Compound & Symmetry & System & Functional & Remark & Result & expt. \\
\hline
YAsO$_2$S & P3m1 & - & r²SCAN+rVV10 & - & calculated smallest direct gap 2.760 eV & - \\
NaPtO$_6$I & P312 & - & GW (G0W0@PBEsol) & - & calculated band gap 3.72 eV & - \\
Pb2Hg2Zn3Te7 & R3m & - & PBEsol & without LO-TO splitting & highest zone-center phonon frequency 172 cm⁻¹ & - \\
KICl2 & P63/mmc & - & PBEsol & - & formation energy -1.19 eV per atom & - \\
Au$_2$AgZn & R$\bar{3}$m & - & HSE06 & - & density of states within about 0.2 eV of the Fermi level 0.211 states/eV per atom; mean Fermi velocity 13.93 10⁵ m/s & - \\
MoCo$_2$ & Cmcm & - & r²SCAN+rVV10+SOC & - & calculated band gap 0.00 eV & - \\
WPt$_3$ & I4/mmm & P = 5 GPa & r2SCAN & - & lattice constant a 3.869 Å; lattice constant c 7.995 Å; density 21.35 g/cm³; mean distance to the nearest neighbour 2.735 Å; mean distance from the Pt site to its 12 nearest neighbours 2.766 Å & - \\
Al$_2$NP & P3m1 & P = 2.5 GPa & r²SCAN+D3(BJ) & - & volume 14.6 Å³ per atom & - \\
Sr$_3$GeO & Imma & - & HISS & - & mean electron effective mass 0.14 electron masses & - \\
MnCu$_2$SnTe$_3$Se & Cm & - & PBEsol & - & density of states within about 0.2 eV of the Fermi level 0.278 states/eV per atom; spin polarisation near the Fermi level 3.66 %; largest spin moment on one atom 3.924 μB & - \\
Pb3SnSTe3 & R3m & - & PBEsol & - & lowest optical phonon at the zone centre (negative if imaginary) 35.20 cm⁻¹ & - \\
MgZn3S4 & P3m1 & - & LDA & - & formation energy -1.04 eV per atom & - \\
10H-SiC & P3m1 & at 4 GPa & PBEsol & - & calculated smallest direct gap 3.014 eV & SiC (3C, F-43m) at ambient pressure: smallest direct gap = 6.0 eV (298 K) \\
Ta2S5 & C2/c & - & PBEsol & - & volume 20.5 Å³ per atom & - \\
In3GaSe2S2 & R3m & +1% biaxial strain in the (0001) plane & r²SCAN+D3(BJ) & - & volume 27.0 Å³ per atom & - \\
ordered LiBeP$_{0.5}$As$_{0.5}$ & P4mm & - & PBEsol & - & elastic Debye temperature 526.2 K & - \\
InGaTe2 & P3m1 & +2.4% biaxial strain in the (0001) plane, other dimensions held & r²SCAN+D3(BJ) & - & mean distance to the nearest neighbour 2.704 Å; shortest distance from Te to its first shell of neighbours 2.739 Å; longest distance from Te to its first shell of neighbours 2.839 Å & - \\
MgScPt & Cmcm & biaxial ε$_∥$ = -4.5%, (001) plane & r2SCAN & - & volume 17.9 Å³ per atom & - \\
SnTeSe$_4$ & C2/m & - & HSE06+D3(BJ) & - & calculated band gap 0.50 eV & - \\
Cd$_3$BeS$_2$Te$_2$ & R3m & - & optB86b-vdW & - & calculated band gap 0.00 eV & - \\
TlCoCl3 & P63/mmc & - & PET-OMat-S (machine-learned potential) & - & volume 25.1 Å³ per atom & - \\
ThCr2Si2-type LaCo$_2$P$_2$ & - & - & PBEsol & - & density of states within about 0.2 eV of the Fermi level 0.759 states/eV per atom; spin polarisation near the Fermi level 32.56 %; largest spin moment on one atom 0.287 μB & ordered moment = 0.4 μB (tetragonal, for Co) \\
Hf$_2$AgNi$_3$Al$_2$ & P$\bar{4}$m2 & - & PBEsol & - & lowest optical phonon at the zone centre (negative if imaginary) 41.02 cm⁻¹ & - \\
Fe$_3$AlGe$_2$ & Cmmm & - & SevenNet-l3i5 (machine-learned potential) & - & volume 14.6 Å³ per atom & - \\